compound & space group & theory & mean plasma frequency [eV] & expt. \\
\hline
tetragonal LaAlSi & I41md, No. 109 & r2SCAN, from the Fermi surface & 1.43 & plasma energy = 1.49 eV (single crystal, 295 K, infrared reflectivity) \\
hexagonal ScRuSi & P-62m, No. 189 & r2SCAN+rVV10, from the Fermi surface & 2.45 & - \\
hexagonal NaCa2Cu3Sb3 & P6322, No. 182 & r2SCAN, from the Fermi surface & 3.34 & - \\
NiTe & R-3m & r2SCAN+rVV10, from the Fermi surface & 5.48 & - \\